Q: What does PBE give for SrAl2NbO6 (I-42m) (remark: doubtful: it includes the strain energy of another functional's geometry)?
A: The ΔE_f is -2.63 eV/atom.

In experiments on Mo2Se3Te (alloy, P63/mmc), the optical gap is 1.42 eV (1 layer, photoluminescence peak).
Q: What does HSE03 give for Mo2Se3Te (Imm2) (+3% biaxial strain in the (010) plane)?
A: The calculated band gap is 0.50 eV.

Task: estimate the MACE-MPA-0 (machine-learned potential) result for Ni3Sn4 (C2/m) (uniaxial ε_[001] = -1.5%, ε_⊥ = 0).
Answer: E_strain 2.200 meV per atom and uniaxial tensile stress (negative in compression) -2.641 GPa

Q: What does SevenNet-0 (machine-learned potential) give for Sr2BiTaO6 (R-3)?
A: The elastic tensor component C44 is 41.17 GPa, the Hill-averaged Poisson ratio is 0.342, the longitudinal acoustic velocity (polycrystalline average) is 5.123 km s⁻¹, the transverse acoustic velocity v_T in polycrystalline form is 2.510 km s⁻¹ and the elastic-constant Debye temperature T_D is 338.5 K.